Computed values

compound & symmetry & lab value & method & volume [Å³/atom] \\
\hline
BeThO3 & P21 & - & r2SCAN+rVV10 & 12.4 \\
Cs4PtH4 & I4/mmm & - & r²SCAN & 29.0 \\
SrSiH & Cmcm & - & r²SCAN & 20.0 \\
YGe2 & I41/amd & - & r²SCAN & 21.7 \\
Os3Sn7 & Im-3m & - & r²SCAN & 21.0 \\
LaFeN2 & P4/mmm & - & r²SCAN & 13.3 \\
RbK2(TeO3)F & Cm & - & r²SCAN & 20.5 \\
As2Se3 & R-3m & As2Se3 (P21/c): volume 25.62 Å³/atom (diffraction) & vdW-DF3-opt2 & 23.0 \\
Ba2Mg4Cu11 & P-3m1 & - & r²SCAN & 20.6 \\
YBiSb2O8 & C2 & - & r²SCAN & 12.9 \\
Rb4AgScF10 & P4/mmm & - & r2SCAN+rVV10 & 18.6 \\
Lu3B2N4 & Immm & - & r²SCAN & 11.1 \\
Zn2PoO3Cl2 & Pna21 & - & r2SCAN+rVV10 & 17.4 \\
YAcNb2O8 & I-4 & - & r2SCAN+rVV10 & 13.7 \\
LiSr2Ge6 & Cm & - & r²SCAN & 23.9 \\
KZrS2 & R-3m & - & r2SCAN+rVV10 & 22.2 \\
ZrIn3 & I4/mmm & - & r²SCAN & 22.4 \\
Ga2GeI2 & I-4m2 & - & r2SCAN+rVV10 & 31.4 \\
KNbSe2 & P63mc & KNbSe2 (P63/mmc): volume 22.34 Å³/atom (diffraction) & r2SCAN+rVV10 & 22.6 \\
KCd(CO3)F & P-6 & KCd(CO3)F (P-6m2): volume 14.44 Å³/atom (293 K, diffraction) & r²SCAN & 14.5 \\
BiCl3 & P63/m & BiCl3 (Pna21): volume 27.58 Å³/atom (diffraction) & optB86b-vdW & 25.1 \\
AuScS2 & R-3m & - & r²SCAN & 22.8 \\
TeCl & R-3m & - & r2SCAN+D4 & 29.4 \\
Ge2ICl3 & Cm & - & r²SCAN & 36.0 \\
LiPHF5 & P4/n & - & r²SCAN & 12.8 \\
MgGeO3 & R3c & MgGeO3 (C2/c): volume 10.88 Å³/atom (293 K, diffraction) & r²SCAN & 9.4 \\
PmInTe2 & R-3m & - & r²SCAN & 35.4 \\
Sb2O2(CO3) & Cc & - & r2SCAN+rVV10 & 14.8 \\
K4Po3 & P63/mmc & - & r2SCAN+rVV10 & 45.7 \\
Y2ThH9 & Immm & - & r²SCAN & 9.2 \\
ordered Cs0.5Rb0.5CuSe & P21/m & - & r2SCAN+rVV10 & 33.6 \\
IrCuBe2 & P4/mmm & - & r²SCAN & 10.4 \\